Calculations on MgNb2Ru3 (space group P4/mmm) with r2SCAN yield a formation energy of -0.36 eV/atom. With r2SCAN+rVV10, we obtain for BaCdBi2 (space group I4/mmm) a formation energy of -0.67 eV/atom. With r2SCAN, we obtain for a dilute Mn solute in Ta2Mo2C3 (space group C2/m) a heat of solution of Mn of 0.30 eV, a heat of solution of Mn at saturation of 0.33 eV and a change of volume by one atom of Mn of -0.8 Å³. With vdW-DF-cx, we obtain for Ta₃NbSe₂ (space group P4mm) a formation energy of -0.51 eV/atom. Calculations on Ti₄VGe₃ (space group P3̄1m) with r2SCAN yield a magnetic moment of 0.07 μB/atom. Calculations on Mg₄HgSe₅ (space group I4̄m2) with r2SCAN+rVV10 yield a calculated band gap of 1.86 eV. With r2SCAN, we obtain for CaC2-type BaO₂ a formation energy of -2.09 eV/atom. As measured, it has a formation enthalpy of -634.2 kJ/mol (298 K, Kubaschewski thermochemical tables). With r2SCAN, we obtain for LaPd₂Zn₂ (space group I4/mmm) a surface energy of the lowest termination of the easiest face of 1.01 J/m². With r2SCAN+rVV10, we obtain for Sr₂Ta₅O₉ (space group P4/mmm) an elongation of the equilibrium shape of 1, a flatness of the equilibrium shape of 1.13, a share of the equilibrium shape on its main form of face of 30 %, a mean surface energy of the equilibrium shape of 1.721 J/m², a formation energy of a 5 nm particle of -2.685 eV per atom and a sphericity of the equilibrium shape of 0.91. Calculations on Ba₃Zr₂O₇ (space group I4/mmm) with r2SCAN (on a learned potential's structures, which DFT didn't relax again where its forces were small, with any size correction from that potential's own relaxations) yield a migration barrier for O by vacancies along the easiest path of 0.74 eV. Calculations on the (10-11) surface of CaTiMo(AsO4)3 (space group R3c) with r2SCAN+U yield a surface energy of 0.69 J/m2. With r2SCAN, we obtain for Nd₃Ir (space group Pnma) (remark: 4f moments left out; the magnetic order is undecided) a largest atomic moment of 0.04 μB, a magnetisation of 0.04 T and a size of the spin polarisation at Fermi level of 6 %. With r2SCAN, we obtain for Hf₃TaN₂ (space group P2₁/m) a shear modulus of 126 GPa and a Young's modulus of 316 GPa. Calculations on GdPtSn (space group P6̄2m) with r2SCAN yield a formation energy of -1.14 eV/atom. Calculations on Rb₂CeO₃ (space group C2/m) with r2SCAN yield a shear modulus of 28 GPa and a Young's modulus of 74 GPa. With HSE06, we obtain for Li16Fe8AlB7O32 (space group C2) a largest atomic moment of 3.80 μB, a magnetisation of 0.00 T and a lead of parallel spins over the best other order of -8 meV per magnetic atom. Calculations on enargite-type Cu₃SbS₄ with HSE06 yield a calculated band gap of 0.48 eV. When Cu3SbS4 (famatinite, I-42m) is measured, the band gap is 0.74 eV (298 K). With r2SCAN, we obtain for the Hᵢ defect in Hf₃Sn (space group I4/mmm) a binding energy of one added H atom of 0.47 eV, a volume that one added H atom takes up of 0.5 Å³ and a change of the cell's net moment with one H atom added of 0.00 μB. With HSE06, we obtain for Ba3CaCr4(PO4)8 (space group C2) a calculated band gap of 1.90 eV. Calculations on the Fᵢ defect in Mn₃CoSi₄ (space group R3) with r2SCAN yield a volume that one added F atom takes up of 17.1 Å³ and a change of the cell's net moment with one F atom added of 0.63 μB. With HSEsol, we obtain for AgPb₇Al₁₆Te₃₂ (space group I422) a volume of 30.8 Å³/atom. Calculations on Sc7Ge2Te2 (space group Imm2) with r2SCAN yield a formation energy of -0.91 eV/atom. Calculations on a (011)-oriented Mg₂ZnAs₂ surface (space group Ibca) with r2SCAN+rVV10 yield a surface energy of 0.78 J/m2. Calculations on Ti2CuSb3 (space group P-4m2) with r2SCAN+rVV10 yield a formation energy of -0.35 eV/atom. Calculations on CaCu4P2 (space group R-3m) with r2SCAN yield a bulk modulus of 101 GPa. Calculations on the Auᵢ defect in Sb₂SiTe₄ (space group R3̄m) with a hydrogen-like model (on r2SCAN+rVV10's band mass) (remark: a hydrogen-like estimate) yield a defect's donor level, below the conduction-band bottom of 0.00 eV and a defect's deepest level, from the nearer band edge of 0.00 eV. With r2SCAN, we obtain for YRu₂Si₂ (space group I4/mmm) a magnetic moment of 0.00 μB/atom. With r2SCAN, we obtain for the (001) surface of KLaTe4 (space group P4/nbm) (remark: may be polar) a surface energy of 0.55 J/m2. With r2SCAN0, we obtain for Sr16CrSi7O32 (space group P1) a formation energy of -3.26 eV/atom. Calculations on GSO (Gd₂SiO₅) with r2SCAN+rVV10 yield a density of 6.85 g/cm³, an energy above competing phases of -44 meV/atom and a cohesive energy of 7.08 eV/atom. Experimentally, Gd2SiO5 (P21/c) has a density of 6.7 g/cm³ (scintillator). With r2SCAN, we obtain for La₂NiO₄ (space group I4/mmm) a density of 7.09 g/cm³, an energy above competing phases of -1 meV/atom and a cohesive energy of 6.38 eV/atom. When La2NiO4 (Fmmm) is measured, the density is 7.02 g/cm³ (powder, 298 K, from literature cell parameters, X-ray density). Calculations on BaSrLaBiO₆ (space group P1̄) with r2SCAN+rVV10 yield a shear modulus of 51 GPa and a Young's modulus of 134 GPa.